Crystal & Symmetry & System & Method & Remark & Result & experiment \\
\hline
BaPd$_{5}$ intermetallic & P6/mmm, no. 191 & - & r2SCAN+rVV10 & - & computed band gap 0.00 eV & - \\
MgZnTe$_{2}$ (magnesium zinc telluride) & I$\bar{4}$2d, no. 122 & biaxially strained by -1% in the (110) plane & PET-OMAD-S (machine-learned potential) & - & lowest Γ-point phonon frequency excluding acoustic modes (imaginary reported as negative) 49.31 cm⁻¹ & - \\
V$_{2}$Cu$_{4}$RbCsS$_{8}$ & Pm, no. 6 & - & PET-OMAD-S+D3(BJ) (machine-learned potential) & - & bulk elastic modulus 32 GPa & - \\
SnSe (tin selenide) & P3m1, no. 156 & - & DFT-LDA & doubtful: it relaxed to a cell whose proportions differ from the given one's by over 8% & V/N 27.0 Å3/atom & SnSe (Fm-3m): volume = 27.27 Å³/atom (diffraction) \\
Mg5ZnO6 & P4/mmm & at 1.5 GPa & PET-MAD-S 1.6 (machine-learned potential) & - & directionally averaged lattice thermal conductivity κ$_{L}$ at 300 K 21.69 W/m-K; in-plane (⊥ c) lattice thermal conductivity at 300 K 24.19 W/m-K; phonon thermal conductivity along the c-axis at 300 K 16.69 W/m-K; mean κ$_{lat}$ of the monoisotopic crystal at T = 300 K 23.05 W/m-K & - \\
TiNb$_{5}$ intermetallic & Cmmm, no. 65 & under an applied pressure of 7.5 GPa & DFT (PBEsol) & - & V/N 16.6 Å3/atom & - \\
La2HfZrO7 & Cm & - & r2SCAN meta-GGA & - & ε$_{s}$ 11.5 & - \\
AlGa$_{3}$P$_{2}$As$_{2}$ & Pmm2, no. 25 & under an applied pressure of 0.5 GPa & r2SCAN+D3(BJ) & without LO-TO splitting & highest Γ-point phonon frequency 437 cm⁻¹ & - \\